{"compound": "skutterudite FeSb3", "system": "uniaxial strain ∥ [111]: -1.6%", "method": "PBE", "V/N [Å³ per atom]": 24.1}
{"compound": "SnGe", "space_group": "F-43m", "method": "SevenNet-0 (machine-learned potential)", "V/N [Å³ per atom]": 30.0}
{"compound": "orthorhombic Cu", "space_group": "Cmcm", "method": "r2SCAN", "density of electronic states g(E) within roughly 0.2 eV on either side of the Fermi level [states/eV per atom]": 0.262, "average electron speed at the Fermi level [10⁵ m/s]": 10.60, "relative energy E_rel (reference: P63/mmc structure) [meV/atom]": 148.1}
{"compound": "MgHgSe2", "space_group": "R3m", "method": "PBEsol", "computed min. direct gap [eV]": 0.179}
{"compound": "InN", "space_group": "F-43m", "system": "+3% uniaxial strain along [110], other dimensions held", "method": "PBEsol", "mean nearest-neighbor separation [angstrom]": 2.176, "minimum first-shell coordination distance d_min of In [angstrom]": 2.176, "maximum first-shell bond length around indium [angstrom]": 2.189}
{"compound": "tetragonal TcOsO6", "space_group": "P4/mmm", "method": "RPBE", "density of electronic states g(E) within roughly 0.2 eV on either side of the Fermi level [states/eV per atom]": 0.315}
{"compound": "orthorhombic NbTa3Se16I2", "space_group": "F222", "method": "PBEsol", "unit-cell parameter a [angstrom]": 12.76, "lattice constant b [angstrom]": 13.30, "lattice constant c [angstrom]": 13.38, "density ρ [g/cc]": 6.296, "mean nearest-neighbor separation [angstrom]": 2.524}
{"compound": "chalcopyrite CuGaTe2", "space_group": "I-42d", "method": "CHGNet 0.3.0+D3(BJ) (machine-learned potential)", "remark": "doubtful: it relaxed to a cell whose proportions differ from the given one's by over 8%", "V/N [Å³ per atom]": 26.2}
{"compound": "rhombohedral GaSc3O6", "space_group": "R3", "system": "at p = 5 GPa", "method": "CHGNet 0.3.0 (machine-learned potential)", "V/N [Å³ per atom]": 11.8}
{"compound": "tetragonal VZrN2", "space_group": "P4/mmm", "method": "PBE", "net spin moment [Bohr magnetons per atom]": 0.28}
{"compound": "tetragonal Al2CuTa", "space_group": "I4/mmm", "system": "lattice fixed to that of TaTiAl2", "method": "PET-OMAD-S (machine-learned potential)", "remark": "without LO-TO splitting", "highest optical phonon frequency at Γ [1/cm]": 296}
{"compound": "GeGa2Te4", "space_group": "R-3m", "system": "+2.4% biaxial strain in the (0001) plane, other dimensions held", "method": "rev-vdW-DF2", "mean nearest-neighbor separation [angstrom]": 2.846, "minimum first-shell coordination distance d_min of Ge [angstrom]": 2.945, "maximum first-shell bond length around germanium [angstrom]": 2.945}
{"compound": "rutile ZnF2", "space_group": "P4_2/mnm", "method": "LDA+U", "V/N [Å³ per atom]": 11.1, "measured": "volume 11.56 Å³/atom (diffraction)"}
{"compound": "orthorhombic NaAs", "space_group": "P2_12_12_1", "system": "at p = 3 GPa", "method": "PBEsol", "V/N [Å³ per atom]": 21.8}
{"compound": "HfZrO4", "space_group": "R-3m", "system": "on the lattice of HfVO4", "method": "PBEsol", "mean nearest-neighbor separation [angstrom]": 2.093, "⟨d_NN⟩ (Zr site, 8-fold coordination) [angstrom]": 2.114}
{"compound": "Gd3AlC", "space_group": "Pm-3m", "method": "PBE", "V/N [Å³ per atom]": 24.1}
{"compound": "trigonal AlBaGeH", "space_group": "P3m1", "method": "PBEsol", "lowest q = 0 optical phonon frequency ν_opt (minus sign if imaginary) [1/cm]": 106.6}
{"compound": "trigonal Nb4Ta3ZrN8", "space_group": "P3m1", "system": "+1.5% (0001) biaxial strain, out-of-plane dimension fixed", "method": "PBE", "density of electronic states g(E) within roughly 0.4 eV on either side of the Fermi level [states/eV per atom]": 0.255, "energy difference ΔE with respect to the unstrained lattice [meV/atom]": 11.20, "mean biaxial stress (tension positive) [GPa]": 10.92}
{"compound": "hexagonal CuCo5", "space_group": "P-6m2", "method": "SevenNet-0 (machine-learned potential)", "compression modulus [GPa]": 203}
{"compound": "trigonal NbTiBa2Te6", "space_group": "P-3m1", "method": "LDA", "remark": "doubtful: it includes the strain energy of another functional's geometry", "formation enthalpy [eV atom⁻¹]": -1.03}
{"compound": "trigonal Al3P2As", "space_group": "P3m1", "system": "+3.38% shear deformation between [11-20] and [1-100]", "method": "PBEsol", "mean nearest-neighbor separation [angstrom]": 2.378, "minimum first-shell coordination distance d_min of As [angstrom]": 2.415, "maximum first-shell bond length around arsenic [angstrom]": 2.454}
{"compound": "γ-Co2SiO4", "system": "under uniaxial strain of +2% in the [001] direction, other dimensions fixed", "method": "PBE", "computed band gap [eV]": 0.00}
{"compound": "CeS", "space_group": "Fm-3m", "method": "TPSS", "V/N [Å³ per atom]": 22.7, "measured": "volume 24.11 Å³/atom (diffraction)"}
{"compound": "orthorhombic TaHfSi4", "space_group": "F222", "method": "RPBE", "V/N [Å³ per atom]": 15.6}
{"compound": "orthorhombic GaInO3", "space_group": "Pnma", "method": "HSE06", "computed band gap [eV]": 3.40, "measured": "GaInO3 (β-Ga2O3 type, C2/m): band gap 3.3 eV (approximate)"}
{"compound": "trigonal Ga2In6Se5S3", "space_group": "P3m1", "method": "LDA", "remark": "doubtful: the gap is so narrow that the bands may be inverted", "directional harmonic mean hole mass ⟨1/m_h*⟩⁻¹ [m_0]": 0.104}
{"compound": "monoclinic PtSnHf2S8", "space_group": "P2/m", "method": "revPBE", "remark": "doubtful", "effective mass of electrons [m_0]": 0.51}
{"compound": "tetragonal MnCuMg14O16", "space_group": "P4/mmm", "system": "biaxial ε_∥ = -1.6%, (001) plane", "method": "PBEsol", "net spin moment [Bohr magnetons per atom]": 0.15}
{"compound": "orthorhombic Sn2CSi5", "space_group": "Cmm2", "system": "at p = 1 GPa", "method": "PET-OMat-S (machine-learned potential)", "V/N [Å³ per atom]": 20.5}
{"compound": "Pb2STe", "space_group": "Pmm2", "system": "+1.5% biaxial strain in the (100) plane", "method": "r2SCAN", "V/N [Å³ per atom]": 32.6}
{"compound": "wurtzite ZnO", "space_group": "P63mc", "method": "revPBE+D3(BJ)", "remark": "without LO-TO splitting", "highest optical phonon frequency at Γ [1/cm]": 547, "measured": "highest zone-centre phonon 551.7 cm⁻¹ (single crystal, 10 K, inelastic neutron scattering)"}
{"compound": "Pb2SeTe", "space_group": "C2/m", "system": "C2/m order", "method": "PET-OMat-S (machine-learned potential)", "V/N [Å³ per atom]": 32.7}